| Formula | Space group | Case | Functional | Cell volume per atom [Å^3/atom] | measured |
|---|---|---|---|---|---|
| Cr₃AlB₄ | Pmmm | - | r²SCAN | 8.6 | volume = 8.83 Å³/atom (diffraction) |
| HfTaV₄ | R-3m | -1.5% (11-20) biaxial strain | PBE | 15.7 | - |
| Hf₂SnGeO₈ | Cmm2 | - | PBEsol | 11.6 | - |
| cubic SrF2 | Fm-3m | at 6 GPa | PET-MAD-S 1.6 (machine-learned potential) | 15.1 | SrF2 (Fm-3m) at ambient pressure: volume = 15.54 Å³/atom (diffraction) |